First-principles data

1. MoN₂ (molybdenum dinitride) (No. 194), +1.6% uniaxial deformation along [1-100]: optB86b-vdW cell volume per atom 9.5 Å3/atom
2. KAuBr2 (P63/mmc): PBEsol cell volume per atom 44.2 Å3/atom
3. GeS₂ (germanium disulphide) (No. 43), +0.8% uniaxial deformation along [010]: r2SCAN cell volume per atom 28.1 Å3/atom; vs measured: unstrained GeS2 (Fdd2): volume 24.82 Å³/atom (diffraction)
4. zinc-blende boron monophosphide, -1% equibiaxial strain in (110): TM cell volume per atom 11.3 Å3/atom; vs measured: unstrained BP (F-43m): volume 11.77 Å³/atom (diffraction)
5. CuMo₃ (No. 10): WC cell volume per atom 14.7 Å3/atom
6. CuAuCs₄As₂ (No. 12), -0.75% uniaxial deformation along [100]: r2SCAN+rVV10 cell volume per atom 34.4 Å3/atom
7. PtV₃Hf₂ (No. 166), -1.5% uniaxial deformation along [0001]: r2SCAN cell volume per atom 16.2 Å3/atom
8. Ca2YS3 (P-3m1), -3% uniaxial strain along [0001]: HSE06 cell volume per atom 21.8 Å3/atom
9. eta-Mn3N2 (I4/mmm): r2SCAN cell volume per atom 10.6 Å3/atom
10. Bi₃AuCu₂Ca₆ (No. 71): r2SCAN cell volume per atom 26.7 Å3/atom
11. Hf4IrAu (P4/mmm): PET-OMat-S (machine-learned potential) cell volume per atom 19.8 Å3/atom
12. RhPt₂ (No. 139): r2SCAN cell volume per atom 14.8 Å3/atom
13. NaH₂I (No. 11): PBEsol+D3(BJ) cell volume per atom 21.2 Å3/atom
14. Sn₂HgZnAs₄ (No. 82): mBEEF cell volume per atom 26.9 Å3/atom
15. Ga₂ScLa (No. 123): LDA cell volume per atom 20.9 Å3/atom
16. VNb2 (P-3m1): optB88-vdW cell volume per atom 16.6 Å3/atom